Ba2HfVS6 (P-3m1) | LDA | net spin moment: 0.0 Bohr magnetons per atom
MnCoSb2As2 (Pm), at p = 8 GPa | LDA | net spin moment: 0.1 Bohr magnetons per atom
Cr3Ru3P2 (Pm), fixed Mo3Ru3P2 cell | PBEsol (remark: doubtful) | net spin moment: 0.0 Bohr magnetons per atom
AgCuMnF6 (P42nm) | r2SCAN | net spin moment: 0.3 Bohr magnetons per atom
Fe3AlO6 (R3), +1.6% uniaxial strain along [0001], other dimensions held | PBE | net spin moment: 0.5 Bohr magnetons per atom
Cs4V5O12 (P-3m1) | PBE+U | net spin moment: 0.2 Bohr magnetons per atom
ZnNi3O4 (R-3m) | PBEsol+U | net spin moment: 0.0 Bohr magnetons per atom
Co2NCl (P3m1) | r2SCAN | net spin moment: 0.8 Bohr magnetons per atom
HgMnSeTe (P3m1) | PW91+U | net spin moment: 1.2 Bohr magnetons per atom
Fe2Ni (C2/m) | PBE | net spin moment: 1.9 Bohr magnetons per atom
WFeZn2 (P4/mmm), fixed CrFeZn2 cell | PBEsol | net spin moment: 0.5 Bohr magnetons per atom
SrCaRu2O6 (I-42m) | LDA | net spin moment: 0.3 Bohr magnetons per atom
ZrVS4 (P-6m2), (0001) biaxial strain, ε = -1% | PBE | net spin moment: 0.1 Bohr magnetons per atom
CoIn2Ni (P4/mmm) | BLYP | net spin moment: 0.2 Bohr magnetons per atom
CoPt (Pm-3m) | PBE | net spin moment: 1.1 Bohr magnetons per atom [experiment: CoPt (P4/mmm): net moment = 1.2 μB/atom]
VSe2 (P-3m1) | HSEsol | net spin moment: 0.0 Bohr magnetons per atom
CoNiCuAl (P4mm) | PBE | net spin moment: 0.4 Bohr magnetons per atom
MnFeNi6 (Fm-3m), (001) biaxial strain, ε = -1.5% | PBE | net spin moment: 1.2 Bohr magnetons per atom
LaSbFe2O6 (R32) | PBEsol | net spin moment: 0.6 Bohr magnetons per atom
Hf2VTiN4 (Cmmm) | PBE | net spin moment: 0.1 Bohr magnetons per atom
Co3AgCuIn (P-6m2), at p = 2.5 GPa | PBEsol (remark: doubtful) | net spin moment: 0.7 Bohr magnetons per atom
MoCo (R-3m), (0001) biaxial strain, ε = -1.5% | PBE | net spin moment: 0.0 Bohr magnetons per atom
Mo4GaSe8 (F-43m), -1.6% biaxial strain in the (001) plane | PBE (remark: doubtful: the smearing may have much effect on the result) | net spin moment: 0.1 Bohr magnetons per atom
BaCo2AsPO8 (R3) | revPBE | net spin moment: 0.5 Bohr magnetons per atom